(11-20) trigonal C₅Ge surface in P3m1, 4.1 Å slab
functional: SevenNet-0 (machine-learned potential)
surface energy: 0.44 J/m²

monoclinic ruthenium palladium germanide (RuPdGe₂) in P2₁
functional: PBEsol
formation energy: -0.38 eV per atom

O₂Si, (0001) film, roughly 7 Å in thickness, outermost O sites occupied by S
functional: PBE
mean distance to the nearest neighbour: 1.677 Å
height between the outermost atoms: 8.150 Å
distance from a replaced site to the nearest atom of the rest of the film: 1.941 Å

BN, neutral missing nitrogen atom (VN) in a sheet, +1.6% in-plane biaxial strain, 32-atom supercell, N-rich conditions
functional: MACE-MPA-0+D3(BJ) (machine-learned potential)
formation energy: 6.19 eV

monoclinic Ge₂N₈Si₃Sn in C2, neutral missing nitrogen atom (VN) (site 1 of 4), 28 atoms/cell
functional: PBEsol
remark: doubtful
net spin moment of the cell: 0.487 μB
largest spin moment on one atom: 0.082 μB

tetragonal barium iridium oxide (Ba₂IrO₄) in I4/mmm, neutral barium self-interstitial (Baᵢ), 35 atoms/cell
functional: r²SCAN+D3(BJ)-ATM
remark: doubtful
density of states within about 0.4 eV of the Fermi level: 0.310 states/eV per atom

(11-20) γ-CMo surface in P-6m2, 8.7 Å slab
functional: PBE
density of states within about 0.2 eV of the Fermi level: 0.458 states/eV per atom

Ta5NbN6 in Pm, neutral Nb-on-Ta antisite (site 4 of 5), 24-atom cell, from the pure elements
functional: PBEsol
formation energy: 0.04 eV

(1 1 0) B2 RuZr surface in Pm-3m, 13.7 Å slab
functional: PBEsol
density of states within about 0.2 eV of the Fermi level: 0.605 states/eV per atom

(1 0 0) tetragonal intermetallic CaZrAl₂Pb₂ surface in I4mm, 8.5 Å slab
functional: LDA
surface energy: 1.04 J/m²

monoclinic osmium cobalt antimonide (OsCoSb₄) in P2/m, (1 1 0) slab, 11.3 Å slab
functional: PBEsol
remark: doubtful: it includes the strain energy of another functional's geometry
surface energy: 1.15 J/m²

tetragonal AgO
functional: MACE-MPA-0 (machine-learned potential)
remark: doubtful: it relaxed to a cell whose proportions differ from the given one's by over 8%
volume: 13.5 Å³ per atom
measured: volume = 13.31 Å³/atom (diffraction)

tetragonal palladium nickel germanide (PdNiGe) in P4/nmm, (0 0 1) slab, 6.2 Å slab
functional: PBE
work function: 4.34 eV

SbNiO3 in R3, neutral Sb vacancy (site 2 of 2), 40-atom cell, from the pure elements
functional: r²SCAN+rVV10
remark: doubtful: it includes the strain energy of another functional's geometry
formation energy: 1.93 eV

tetragonal niobium arsenide (NbAs) in I4₁md, (1 1 0) slab, 6.1 Å slab
functional: PBE
work function: 3.81 eV

trigonal Hf₃S₄Se₄Zr in P3m1, sheet, number of layers: 1
functional: PBE+D3(BJ)
mean distance to the nearest neighbour: 2.590 Å
height between the outermost atoms: 3.040 Å
lattice constant a: 7.373 Å

orthorhombic GeSi₃W₂ in Amm2, neutral silicon-on-tungsten antisite (SiW) (next to 2 Ge and 8 Si), 36 atoms/cell
functional: LDA
density of states within about 0.4 eV of the Fermi level: 0.241 states/eV per atom

monoclinic HfSSe in P2₁/m
functional: PBE+D3(BJ)
volume: 23.0 Å³ per atom

(1 0 1) tetragonal Br₂Cs₂I₄Sn surface in I4/mmm, 20.5 Å slab
functional: vdW-DF2
ionization energy: 5.63 eV

CaCl2-type GeO₂ in Pnnm, neutral missing oxygen atom (VO), in-plane strain: -1% biaxial, plane: (100), cell size: 24 atoms, μ_Ge at the Ge-rich limit
functional: LDA
formation energy: 2.22 eV

(11-20) trigonal Cd₂STe₂Zn surface in P3m1, 8.6 Å slab
functional: r2SCAN
electron affinity: 3.70 eV

rhombohedral indium aluminum antimonide (InAlSb₂) in R3m, (11-20) slab, 6.8 Å slab
functional: revTPSS
electron affinity: 4.65 eV

alpha-MnTe, neutral nitrogen in an interstitial position (Nᵢ), 36 atoms/cell
functional: r2SCAN
density of states within about 0.4 eV of the Fermi level: 0.145 states/eV per atom
spin polarisation near the Fermi level: -2.81 %
net spin moment of the cell: 0.247 μB
largest spin moment on one atom: 4.316 μB

Al5P4As in R3m, Ge substituting for Al (site 2 of 5), 6.67% Ge
functional: PBE
lattice constant a: 3.939 Å
lattice constant c: 47.87 Å
mean distance from the doped site to its 4 nearest neighbours: 2.445 Å
change in volume per atom: 0.319 %

TiNbC2 in R-3m, (11-20) surface, 9.3 Å film
functional: MACE-MPA-0 (machine-learned potential)
surface energy: 2.93 J/m²

(0 0 1) FeB-type SiTi surface, 12.3 Å slab
functional: MS2
density of states within about 0.2 eV of the Fermi level: 0.713 states/eV per atom

(11-20) trigonal Cd₂Hg₂S₃Se surface in P3m1, 6.4 Å slab
functional: CHGNet 0.3.0 (machine-learned potential)
surface energy: 0.12 J/m²

tetragonal niobium tungsten chromium nitride (Nb₂WCrN₂) in P4mm, (1 1 0) slab, 8.7 Å slab
functional: optB88-vdW
remark: doubtful: it includes the strain energy of another functional's geometry
surface energy: 2.49 J/m²

tetragonal intermetallic Hf₂Ag in I4/mmm
functional: PBE
density of states within about 0.2 eV of the Fermi level: 0.415 states/eV per atom
mean Fermi velocity: 4.652 10⁵ m/s

tetragonal lanthanum nickel phosphide (LaNi₂P₂) in I4/mmm, (1 0 0) slab, 5.9 Å slab
functional: LDA
work function: 4.04 eV

orthorhombic silver zinc silicide (Ag₆ZnSi) in Pmm2, indium dopant on a zinc site (InZn), sublattice concentration 1/4
functional: r2SCAN
density of states within about 0.4 eV of the Fermi level: 0.261 states/eV per atom

Ga4Al2As3P3 in P1
functional: PBEsol
volume: 21.4 Å³ per atom